Calculated properties

## ordered Sn0.2Si0.8C (space group Imm2, #44)
DFT-PBEsol results
incompressibility: 201 GPa

## Ba4HfZrNb2O12 (space group P4/mmm)
SevenNet-0 (machine-learned potential) results
incompressibility: 153 GPa

## Bi4AlCdSr2 (space group I-4m2, #119)
PET-OMAD-S (machine-learned potential) results
incompressibility: 35 GPa

## Co3Ti3Ge2Si (space group P-6, #174)
PET-OMat-S (machine-learned potential) results
incompressibility: 168 GPa

## AlGa4InAs6 (space group P3m1, #156)
GFN1-xTB (tight binding) results
incompressibility: 60 GPa

## ScInN2 (space group P-3m1)
MACE-MPA-0 (machine-learned potential) results
incompressibility: 168 GPa

## W3Sb7 (space group Im-3m, #229)
SevenNet-0 (machine-learned potential) results
incompressibility: 121 GPa

## Al2NiTa (space group I4/mmm, #139)
MACE-MPA-0 (machine-learned potential) results
remark: doubtful: it relaxed to a cell whose proportions differ from the given one's by over 8%
incompressibility: 151 GPa

## wurtzite beryllium selenide
SevenNet-0 (machine-learned potential) results
incompressibility: 68 GPa
measured: BeSe (F-43m): bulk modulus = 92.2 GPa

## tantalum(IV) carbide (TaC) (space group P63/mmc, #194), input structure: wurtzite (B4)
SevenNet-0 (machine-learned potential) results
incompressibility: 238 GPa
measured: TaC (Fm-3m): bulk modulus = 330 GPa (298 K, isothermal)

## CuPt-ordered InP0.5As0.5 (space group R3m, #160)
DFT-PBE results
incompressibility: 53 GPa

## palladium (Pd) (space group Fm-3m, #225)
DFT (LDA) results
incompressibility: 228 GPa
measured: bulk modulus = 180.8 GPa (fcc)

## Co3Na3GeO8 (space group P2/m, #10)
SevenNet-l3i5 (machine-learned potential) results
incompressibility: 110 GPa

## zirconium orthogermanate (ZrGeO4) (space group P4/nbm, #125)
DFT-PBEsol results
incompressibility: 233 GPa
measured: ZrGeO4 (I41/a): bulk modulus = 238 GPa (high-pressure angle-dispersive powder X-ray diffraction)

## InBSb2 (space group R3m)
PET-MAD-S 1.6 (machine-learned potential) results
incompressibility: 53 GPa

## L12 PdAu3 (space group Pm-3m)
MACE-MPA-0 (machine-learned potential) results
incompressibility: 141 GPa

## anatase hafnium(IV) oxide
MACE-MPA-0 (machine-learned potential) results
incompressibility: 165 GPa
measured: HfO2 (PbCl2 type, Pnma): bulk modulus = 340 GPa

## greenockite (cadmium monosulfide)
DFT-PBE results
incompressibility: 54 GPa
measured: bulk modulus = 62 GPa

## SnSi5 (space group Amm2, #38)
PET-MAD-S 1.6 (machine-learned potential) results
incompressibility: 77 GPa

## WHf2 (space group Cmmm, #65)
PET-MAD-S 1.6 (machine-learned potential) results
incompressibility: 115 GPa

## CaMgV2P4 (space group P4/mmm)
MACE-MPA-0 (machine-learned potential) results
incompressibility: 70 GPa

## AgTa2 (space group P-3m1, #164)
EAM (force field) results
remark: doubtful: it relaxed to a cell whose proportions differ from the given one's by over 8%
incompressibility: 163 GPa

## Al4CuPt (space group P4/mmm, #123)
MACE-MPA-0 (machine-learned potential) results
incompressibility: 106 GPa

## Ti2NiSi6 (space group I4/mmm)
PET-OMat-S (machine-learned potential) results
incompressibility: 128 GPa

## ordered Cd0.75Hg0.25S (space group P-43m, #215), cell parameters taken from Cd3HgSe4
DFT-PBEsol results
incompressibility: 32 GPa

## Si5C4Ge (space group I-4)
DFT-PBE results
incompressibility: 167 GPa

## Bi2InAg (space group P-6m2, #187)
MACE-MPA-0 (machine-learned potential) results
incompressibility: 44 GPa

## CsCl-type AgLi (space group Pm-3m)
SevenNet-0 (machine-learned potential) results
incompressibility: 40 GPa

## ordered Zn0.5Hg0.5I2 (space group P-4m2, #115)
PET-OMat-S+D3(BJ) (machine-learned potential) results
incompressibility: 15 GPa

## SnPd3 (space group Pm-3m, #221), cell parameters taken from Ti3Sn
PET-OMat-S (machine-learned potential) results
incompressibility: 86 GPa

## monoclinic indium(II) selenide
PBE+D3(BJ) results
incompressibility: 33 GPa
measured: bulk modulus = 44 GPa (equation-of-state fit)

## rock-salt InAs (space group Fm-3m)
MACE-MPA-0 (machine-learned potential) results
incompressibility: 63 GPa
measured: bulk modulus = 40.6 GPa (rock-salt, high-pressure phase, extrapolated to zero pressure, EDXD)